Simulation summary

We ran rigid-ion Morse (force field) on SnGe$_{2}$SiO$_{8}$ (No. 12) (ε_[001] = +0.5%, uniaxial) and found that its volume is 9.7 Å³/atom.
We ran rev-vdW-DF2 on ZrCl3 (P63/mcm) and found that its volume is 26.4 Å³/atom. Measurements on ZrCl3 (C2/m) find a volume of 40.84 Å³/atom (diffraction).